DFT results

- stannite CuInMn$_{2}$Se$_{4}$: PBE ρ 5.04 g cm⁻³, energy above the convex hull of competing phases 4 meV atom⁻¹, energy of cohesion 3.45 eV atom⁻¹
- Mn2Co3Ni9P7 (P-6): r2SCAN (remark: the magnetic order is undecided) net magnetization 0.2 μB/atom
- orthorhombic FeLa$_{3}$O$_{6}$ (Cmc2$_{1}$, orthorhombic), neutral oxygen vacancy: r2SCAN vacancy formation energy of the most electronegative element 4.88 eV, vacancy-induced change in total magnetic moment -2 μ_B
- rhombohedral BaSn$_{3}$ (R$\bar{3}$m, rhombohedral): r2SCAN volume 32 Å³ per atom; vs experiment: BaSn3 (P63/mmc): volume = 30.93 Å³/atom (120 K, diffraction)